Calculated properties

BaSr2Mn2Si4O14 [C2] | r2SCAN+U | V/N: 12.8 Å³ per atom; vs experimental value: volume = 12.65 Å³/atom (diffraction)
Ti5Fe2GeC5 [P4/mmm] | r2SCAN meta-GGA | V/N: 10.8 Å³ per atom
Au2Sc2SnS4 [Pm] | r2SCAN+rVV10 | V/N: 21.7 Å³ per atom
WCuSi2 [P4/nmm] | r2SCAN meta-GGA | V/N: 13.1 Å³ per atom
Ca9Ni24H29 [Cmmm] | r2SCAN meta-GGA | V/N: 9.2 Å³ per atom
FeHfZrS5 [P2/c] | r2SCAN+rVV10 | V/N: 21.6 Å³ per atom
YPdRuO5 [Pnma] | r2SCAN meta-GGA | V/N: 12.8 Å³ per atom
CuCoF3 [P-1] | r2SCAN+U | V/N: 11.8 Å³ per atom
La2MgPtSe5 [Cc] | r2SCAN+rVV10 | V/N: 25.4 Å³ per atom
YbVO2 [Fd-3m] | r2SCAN meta-GGA | V/N: 11.6 Å³ per atom
Y3CuO5 [P21/m] | r2SCAN meta-GGA | V/N: 14.3 Å³ per atom
La2In3N5 [R-3m] | r2SCAN meta-GGA | V/N: 14.8 Å³ per atom
monoclinic gallium(III) selenide | r2SCANh | V/N: 25.1 Å³ per atom; vs experimental value: volume = 24.56 Å³/atom (diffraction)
SrLa2Al2VO9 [I4/mmm] | HSE06 hybrid DFT | V/N: 10.9 Å³ per atom
La2YRhO6 [Pc] | r2SCAN+rVV10 | V/N: 13.7 Å³ per atom
Nd2Mn2AlGeSi2 [Amm2] | r2SCAN meta-GGA | V/N: 19.6 Å³ per atom